Crystal & Space group & Case & Functional & Remark & Result & experimental value \\
\hline
HfTaO$_4$ & No. 88 & - & TPSS & doubtful & density of electronic states g(E) within roughly 0.4 eV on either side of the Fermi level 0.588 states/eV per atom & - \\
Ni$_3$PdSi$_4$ & No. 6 & uniaxial strain ε = +1.2% along [010] & MACE-MPA-0 (machine-learned potential) & - & mean atomic volume 13 Å3/atom & - \\
Co$_2$P & No. 225 & under biaxial strain of +1.5% in the (001) plane & PET-OMat-S (machine-learned potential) & - & E(ε) − E(0) 7.772 meV atom⁻¹; mean in-plane stress (negative in compression) 7.113 GPa & - \\
InAlP$_2$ & No. 156 & under biaxial strain of +1% in the (0001) plane & PBE+D3 & - & computed bandgap energy 1.3 eV & In0.5Al0.5P (zincblende random alloy, F-43m): smallest direct gap = 2.6 eV (film, low-temperature optical absorption) \\
InSbSeTe$_2$ & - & free-standing 2D crystal & rSCAN & - & computed bandgap energy 0.2 eV & - \\
HfTi$_7$Si$_8$ & No. 69 & under biaxial strain of +3% in the (100) plane & r2SCAN & - & density of electronic states g(E) within roughly 0.4 eV on either side of the Fermi level 0.559 states/eV per atom; E(ε) − E(0) 15.13 meV atom⁻¹; mean in-plane stress (negative in compression) 5.521 GPa & - \\
ScInN$_2$ & No. 166 & under biaxial strain of +1% in the (0001) plane & PBE & - & unit cell dimension a 3.305 Å; c-axis lattice parameter 31.63 Å; crystallographic density D$_x$ 6.254 g cm⁻³; average nearest-neighbour interatomic distance 2.305 Å; minimum first-shell distance around Sc 2.273 Å; d$_{max}$ from Sc to its first coordination shell 2.304 Å & - \\
AuCu3-type LaTl$_3$ & - & - & PBE & - & unit cell dimension a 4.900 Å; crystallographic density D$_x$ 10.61 g cm⁻³; average nearest-neighbour interatomic distance 3.465 Å & a = 4.806 Å (experimental value quoted from Gambino et al. 1968) \\